Experimentally, Al2Se3 (Cc) has a volume of 24.63 Å³/atom (diffraction). At the HSE06 level, Al2Se3 [Cc, no. 9] shows a volume of 25.5 Å³/atom.

According to r²SCAN+rVV10, Cs2LiAcCl6 [Fm-3m, no. 225] has a volume of 31.2 Å³/atom.

At the r2SCAN level, Pd4CuGaAs [P4/mmm, no. 123] shows a volume of 15.0 Å³/atom.

At the r2SCAN level, Li2LuYO4 [I-4m2] shows a volume of 12.3 Å³/atom.

According to HSE06, Rb2CrO3 [C2/c, no. 15] has a volume of 17.1 Å³/atom.

According to r²SCAN+rVV10, Ag2AuSbS3 [Cc, no. 9] has a volume of 22.3 Å³/atom.

At the HSEsol level, RaCaI4 [P2/c, no. 13] shows a volume of 44.4 Å³/atom.

According to r2SCAN, Ba2HgSn [Fm-3m] has a volume of 37.6 Å³/atom.

According to PBE, KBOS [C2, no. 5] has a volume of 23.7 Å³/atom.

Measurements on LiPt (P-6m2) find a volume of 13.62 Å³/atom (diffraction). At the PBE level, LiPt [P-6m2, no. 187] shows a volume of 13.9 Å³/atom.

According to r²SCAN+rVV10, AgCuIBr [R3m] has a volume of 25.9 Å³/atom.

According to r2SCAN, KCoCl4 [C2/c, no. 15] has a volume of 26.0 Å³/atom.

According to r²SCAN+rVV10, LaBeCl5 [P-1, no. 2] has a volume of 25.2 Å³/atom.

According to r²SCAN+rVV10, LiZnAuO2 [R3m, no. 160] has a volume of 12.3 Å³/atom.

According to r2SCAN, Y2Ni11Be6 [R-3m, no. 166] has a volume of 11.3 Å³/atom.

According to r²SCAN+rVV10, PdTeS [P2_1, no. 4] has a volume of 23.4 Å³/atom.

At the r²SCAN+U level, LiFeO2 [P6_3mc, no. 186] shows a volume of 9.2 Å³/atom.

At the r2SCAN level, ordered Hf0.5Zr0.5S [P-6m2, no. 187] (nonmagnetic calculation) shows a volume of 17.5 Å³/atom.

According to r2SCAN, Li14Si3O13 [C2/c, no. 15] has a volume of 9.2 Å³/atom.

In experiments on PrOs2 (Fd-3m), the volume is 18.75 Å³/atom (diffraction). At the PBE level, PrOs2 [Fd-3m] shows a volume of 19.3 Å³/atom.

At the r2SCAN level, AuGaTe2 [I-42d, no. 122] shows a volume of 30.1 Å³/atom.

In experiments on Sr2FeO3Br (P4/nmm), the volume is 16.72 Å³/atom (diffraction). According to r2SCAN, Sr2FeO3Br [P4/nmm, no. 129] has a volume of 17.2 Å³/atom.

At the r2SCAN level, BaPt4Ga [Cmmm, no. 65] shows a volume of 19.3 Å³/atom.

As measured, ThCu2P2 (P-3m1) has a volume of 18.18 Å³/atom (diffraction). At the r2SCAN level, ThCu2P2 [Pnma, no. 62] shows a volume of 17.1 Å³/atom.